Computed values

PdZnIn [Cmcm] / r2SCAN / bulk modulus 106 GPa
CaMg2Bi2 [P-3m1] / HSE06 / calculated band gap 1.08 eV
Mg4Nb2O9 [P-3c1] / r2SCAN / formation energy -3.02 eV/atom [measured: formation enthalpy = -4424 kJ/mol, or -3.057 eV/atom (powder, DSC heat of reaction of MgO with Nb2O5)]
HfCuSiAs [P4/nmm], (113) surface / r2SCAN / work function 4.49 eV
Mg2ScO3 [Immm] / r2SCAN / bulk modulus 163 GPa
Hf3Ti2Al3 [P6_3/mcm], (10-10) surface / the study of adsorption in HSE06 (starting from r2SCAN's structures) (remark: on one of two sides that nearly tie) / adsorption energy of H by HSE06 -1.28 eV / adsorption energy of H less that of N by HSE06 2.04 eV
kappa-phase Hf9W4B, (0001) surface / r2SCAN / work function 3.46 eV
Cu2GaGePS3 [Cm] / r2SCAN / shear modulus 43 GPa / Young's modulus 111 GPa